First-principles data

Si4C3Ge in Amm2, No. 38 by PET-OMAD-S (machine-learned potential) -> volume per atom 13 Å³ per atom
ordered Hg0.5Cd0.5Se0.5Te0.5 in P4/mmm, No. 123 by PET-OMat-S (machine-learned potential) -> volume per atom 27 Å³ per atom
Ruddlesden-Popper Sr2TiO4 in I4/mmm, No. 139, +1% (110) biaxial strain by LAK -> volume per atom 14 Å³ per atom [expt.: unstrained Sr2TiO4 (I4/mmm): volume 13.58 Å³/atom (diffraction)]
gray tin (Sn), [001] axis strained uniaxially by -1.6% by PBE+D3(BJ) -> volume per atom 36 Å³ per atom [expt.: unstrained Sn (Fd-3m): volume 34.19 Å³/atom (diffraction)]
ordered In0.5GaAl0.5O3 in Cm, No. 8, +0.5% (001) biaxial strain by MACE-MPA-0 (machine-learned potential) -> volume per atom 12 Å³ per atom
Sc3AlIn2N6 in C2/m, No. 12 by LDA -> volume per atom 11 Å³ per atom
SrSbO3 in Pm-3m, No. 221 by PBEsol -> volume per atom 15 Å³ per atom
Ag2PdSiO4 in I-4m2 by SevenNet-l3i5 (machine-learned potential) -> volume per atom 12 Å³ per atom